Calculated properties

Formula, Symmetry, Case, lab value, Theory, Result
LiGaGeO₄, Imma, -, -, Boltzmann equation in r²SCAN, "relative coherence contribution to the lattice thermal conductivity at 300 K (BTE, r2SCAN) 2.55 %; ratio of largest to smallest principal lattice thermal conductivity at 300 K from the phonon Boltzmann equation at the r²SCAN level 1.25; minimum over directions of the lattice thermal conductivity κl at 300 K from r2SCAN Boltzmann transport 16.93 W/(m K); r2SCAN BTE mode-averaged phonon linewidth normalized by frequency at 300 K 1.36 %; average lattice thermal conductivity at 300 K (r2SCAN) 18.7 W/(m K)"
Zn2InGaO5, P63/mmc, -, "band gap = 3.16 eV (powder, diffuse reflectance)", DFT-HSE06, theoretical minimum direct band gap 3.06 eV; theoretical band gap in the presence of spin-orbit coupling 3.05 eV
HgGaSbTe, R3m, -, -, DFT-HSE06, cell volume per atom 31.9 Å3/atom
InAsSe, Pnma, "temperature: 300, mass of: Se, mass: 240.0", -, "Boltzmann equation in r²SCAN+rVV10, with Se's mass set to 240", "coherence fraction κC/(κP + κC) at 300 K from r2SCAN BTE calculations with one element's mass modified 1.05 %; 4-phonon to total scattering rate ratio τ_4ph⁻¹/τ_tot⁻¹ for heat-carrying modes with one element's mass rescaled (phonon BTE, r2SCAN, 300 K) 11.8 %; κ-weighted median phonon MFP at 300 K with mass substitution on one element (Boltzmann transport, r2SCAN meta-GGA) 47.5 nm; r2SCAN phonon thermal conductivity in the a direction at 300 K from Boltzmann transport theory with one element's mass artificially altered 3.30 W/(m K); phonon thermal conductivity along the b axis at T = 300 K from r²SCAN Boltzmann transport calculations with the mass of one atomic species modified 9.18 W/(m K); κL along c at 300 K (r2SCAN BTE, mass of one atomic species changed) 0.93 W/(m K)"
ScHf₄N₄, I4/m, -, -, DFT-r2SCAN, volumetric mass density 11.68 g/cm3; signed distance to the hull of all other phases (positive above) 73 meV/atom; cohesive energy Ec 7.21 eV/atom; total density of states (TDOS) at EF 0.32 per eV per atom
Rh3CuAl2, P4/mmm, element: Al, -, "r²SCAN, harmonic", square root of the one-axis MSD of aluminum atoms at 298 K calculated with the r²SCAN functional 0.07 angstrom
V₄O₅(PO₄)₂, P1, -, -, r²SCAN+U, volumetric mass density 3.91 g/cm3; signed distance to the hull of all other phases (positive above) -4 meV/atom
CaV₄O₁₀, Pmm2, -, -, r²SCAN+U, volumetric mass density 3.45 g/cm3; signed distance to the hull of all other phases (positive above) 39 meV/atom